{"formula": "Nd6Fe2Ga", "sg": "Immm", "xc": "DFT-r2SCAN", "ρ [g/cc]": 6.91, "decomposition energy ΔE_d (compound minus competing phases) [meV atom⁻¹]": 107, "N(E_F) [per eV per atom]": 0.92}
{"formula": "Nb2Fe3Al", "sg": "P63/mmc", "case": "(11-22) surface", "xc": "DFT-r2SCAN", "E_surf [J m⁻²]": 2.5}
{"formula": "NbO-type ReN", "xc": "DFT-r2SCAN", "ρ [g/cc]": 15.14, "crystal binding energy relative to isolated atoms [eV atom⁻¹]": 6.21, "N(E_F) [per eV per atom]": 0.51}
{"formula": "Sc3MgSi", "sg": "I4/mcm, No. 140", "xc": "DFT-r2SCAN", "volume per atom [Å³/atom]": 22}
{"formula": "plattnerite (PbO2)", "measured": "density 9.37 g/cm³ (tetragonal), cohesive energy 970.7 kJ/mol (298.15 K, atomisation enthalpy at 298 K)", "xc": "DFT-r2SCAN", "ρ [g/cc]": 9.39, "decomposition energy ΔE_d (compound minus competing phases) [meV atom⁻¹]": -45, "crystal binding energy relative to isolated atoms [eV atom⁻¹]": 3.80, "N(E_F) [per eV per atom]": 0.04}
{"formula": "MnTiO3", "sg": "R3c", "measured": "MnTiO3 (R-3): volume 10.89 Å³/atom (diffraction)", "xc": "DFT-r2SCAN", "volume per atom [Å³/atom]": 11}
{"formula": "V2SiSe5", "sg": "R-3m, No. 166", "xc": "r2SCAN+rVV10", "volume per atom [Å³/atom]": 21}
{"formula": "TiInC", "sg": "P2_1/m, No. 11", "xc": "DFT-r2SCAN", "net magnetic moment μ [μB per atom]": 0.0}
{"formula": "Cr2Mo2Te5", "sg": "P-1, No. 2", "xc": "r2SCAN+rVV10", "E_f [eV atom⁻¹]": -0.3}
{"formula": "AuIrO4", "sg": "R-3m, No. 166", "xc": "r2SCAN+rVV10", "E_f [eV atom⁻¹]": -0.5}
{"formula": "Zr3Ti2Fe2Pd4Sn5", "sg": "P4_2/nmc, No. 137", "xc": "DFT-r2SCAN", "remark": "the magnetic order is undecided", "site magnetic moment (max.) [μ_B]": 2.56, "μ_0M_s [T]": 0.12, "magnitude of the spin polarisation of the Fermi-level density of states [%]": 40, "ferromagnetic stabilization energy relative to the lowest competing magnetic order [meV per magnetic atom]": 0.0}
{"formula": "InAlSnO5", "sg": "Pnnm, No. 58", "xc": "r2SCAN+rVV10", "ρ [g/cc]": 4.97, "decomposition energy ΔE_d (compound minus competing phases) [meV atom⁻¹]": 126, "crystal binding energy relative to isolated atoms [eV atom⁻¹]": 5.27}